{"formula": "Ba3V2O8", "sg": "R-3m", "xc": "HSE06", "calculated smallest direct band-gap energy Eg,dir [eV]": 5.56, "experiment": "band gap = 3.8 eV (powder, diffuse reflectance)"}
{"formula": "K2TaNbO6", "sg": "Cm, monoclinic", "xc": "G0W0 with spin-orbit coupling", "calculated band gap [eV]": 3.70, "experiment": "KTa0.5Nb0.5O3 (alloy): band gap = 3.6 eV"}
{"formula": "LuGaF6", "sg": "P42/mcm, tetragonal", "xc": "r2SCAN", "volume [Å3/atom]": 11.4}
{"formula": "GaAlN2", "sg": "P3m1, trigonal", "xc": "HSE06", "calculated smallest direct band-gap energy Eg,dir [eV]": 4.29}